Computed values

| compound | symmetry | experiment | theory | result |
|---|---|---|---|---|
| YBi$_{2}$O$_{4}$Br | P4/mmm | - | hybrid DFT (HSE06) | theoretical smallest direct gap 2.82 eV |
| Cu$_{2}$ZnO$_{3}$ | I$\bar{4}$m2 | - | DFT (r2SCAN) | density ρ 5.98 g/cc; formation energy with respect to competing phases 39 meV atom⁻¹; cohesive energy (E$_{coh}$) 3.98 eV/atom |
| RbAl$_{3}$TeO$_{8}$ | R$\bar{3}$m | - | r2SCAN+rVV10 | magnetic moment per atom 0.0 μB per atom |
| Ca7Se6Cl2 | Fm-3m | - | DD-r2SCANH with spin-orbit coupling | minimum direct energy gap less the fundamental gap with the dielectric-dependent hybrid DD-r²SCANH 0.00 eV |
| Ba$_{4}$MnO$_{5}$ | Pmmn | - | r2SCAN+U | maximum on-site magnetic moment 4.00 Bohr magnetons; μ_0M_s 0.00 T; energy advantage of parallel spin alignment over the best alternative arrangement -47 meV per magnetic atom |
| NaCu$_{4}$S$_{4}$ | P$\bar{3}$m1 | - | DFT (r2SCAN) | formation energy -0.4 eV/atom |
| Hf$_{2}$CO$_{2}$ | R$\bar{3}$m | - | r2SCAN+rVV10 | formation energy -2.5 eV/atom |
| C40 NbSi$_{2}$ | - | - | DFT (r2SCAN) | magnetic moment per atom 0.0 μB per atom |
| AgMnF3 | Pm-3m | - | hybrid DFT (HSE06) | theoretical E$_{gap}$ 1.5 eV |
| B$_{2}$O$_{3}$ | Fdd2 | - | hybrid DFT (HSE06) | magnetic moment per atom 0.0 μB per atom |
| FrFeSe$_{2}$ | C2/c | - | r2SCAN+rVV10 | maximum on-site magnetic moment 3.37 Bohr magnetons; μ_0M_s 0.00 T; energy advantage of parallel spin alignment over the best alternative arrangement -570 meV per magnetic atom |
| Cs$_{2}$MnMoF$_{6}$ | P2/c | - | r2SCAN+U | maximum on-site magnetic moment 4.24 Bohr magnetons; μ_0M_s 0.00 T; energy advantage of parallel spin alignment over the best alternative arrangement -127 meV per magnetic atom |
| CoPd$_{2}$Se$_{4}$ | C2/m | - | DFT (r2SCAN) | average volume per atom 18 A^3/atom |
| CsSrF3 | Pnma | - | hybrid DFT (HSE06) | theoretical smallest direct gap 8.51 eV |
| Mg$_{2}$AlCr$_{3}$O$_{8}$ | R$\bar{3}$m | - | hybrid DFT (HSE06) | magnetic moment per atom 0.0 μB per atom |
| NaLi$_{4}$Pt$_{2}$Bi$_{2}$ | P3m1 | - | DFT (r2SCAN) | formation energy -0.5 eV/atom |
| LiScSiO4 | Pnma | - | DFT (r2SCAN) | formation energy -3.2 eV/atom |
| EuRu$_{4}$B$_{4}$ | P4$_{2}$/nmc | - | DFT (PBE) | shear modulus 85 GPa; elastic modulus (E) 226 GPa |
| LaYAsTe | P21/m | - | DFT (PBE) | formation energy -1.6 eV/atom |
| Ba$_{2}$P$_{7}$Cl | P2$_{1}$/m | volume = 25.27 Å³/atom (diffraction) | DFT (PBE) | average volume per atom 26 A^3/atom |
| Pt$_{2}$TeCl$_{6}$ | P$\bar{1}$ | - | r2SCAN+D4 | average volume per atom 27 A^3/atom |
| BaCuZnAs$_{2}$ | Cccm | - | DFT (r2SCAN) | formation energy -0.7 eV/atom |
| Li$_{4}$Co$_{3}$H$_{12}$ | Im$\bar{3}$m | - | DFT (r2SCAN) | density ρ 2.82 g/cc; cohesive energy (E$_{coh}$) 2.76 eV/atom; density of states at the Fermi energy 0.04 per eV per atom |
| K2PtO2 | Immm | - | DFT (r2SCAN) | formation energy -1.2 eV/atom |